- Bi2RuFeO6 [R3], -1.5% [0001] uniaxial strain: r²SCAN net spin moment 0.4 μB per atom
- ordered Si0.5Ge0.5 [P3m1], ε = +3.6% along [11-20], all other strain components zero: GFN1-xTB (tight binding) lowest q = 0 optical phonon frequency ν_opt (minus sign if imaginary) 48.95 cm⁻¹
- TaSn2S5Se [P3m1]: PBE+D3(BJ) heat of formation -0.6 eV per atom
- HfMn6Sn6 [P6/mmm], spin-restricted: LDA (remark: doubtful) density of electronic states g(E) within roughly 0.4 eV on either side of the Fermi level 1.752 states/eV per atom
- Sc2SeTe2 [Cm]: PBE+D3(BJ) theoretical bandgap energy 0.0 eV
- TiO2 [P42/nmc], on the lattice of HfO2: GW (G0W0 from LDA) theoretical lowest direct band-gap energy E_dir 3.265 eV [observed: unstrained TiO2 (anatase, I41/amd): smallest direct gap 3.5 eV]
- Cs3GaP2 [C2/c]: PET-OMat-S (machine-learned potential) volume per atom 47 Å3/atom [observed: Cs3GaP2 (P21/c): volume 37.64 Å³/atom (diffraction)]
- Co2Ni2As3P [Pmm2], at 5 GPa: PBEsol density of electronic states g(E) within roughly 0.2 eV on either side of the Fermi level 0.591 states/eV per atom
- MnMo3P4 [P-6m2], pressurized to 5 GPa: MACE-MPA-0 (machine-learned potential) volume per atom 13 Å3/atom
- thortveitite-type yttrium disilicate, +0.5% [010] uniaxial strain: PBE volume per atom 13 Å3/atom [observed: unstrained Y2Si2O7 (C2/m): volume 12.91 Å³/atom (100 K, diffraction)]
- FeCo2Ni4Au [Pmm2]: PBEsol volume per atom 11 Å3/atom
- TaWS4 [Cm], +3.6% [100] uniaxial strain: PBE+D3(BJ) volume per atom 18 Å3/atom
- TaVN2 [P-6]: PW91 density of electronic states g(E) within roughly 0.4 eV on either side of the Fermi level 0.247 states/eV per atom
- HfGeO4 [Pmn21], -1.6% biaxial strain in the (001) plane: PET-MAD-S 1.6 (machine-learned potential) strain energy 2.098 meV/atom, mean biaxial stress (tension positive) -1.000 GPa
- CuAl3 [Pm-3m]: EAM (force field) (remark: without LO-TO splitting) highest Γ-point phonon frequency 296 cm⁻¹
- ordered Hf0.5Ti0.5C [R-3m]: r²SCAN theoretical bandgap energy 0.0 eV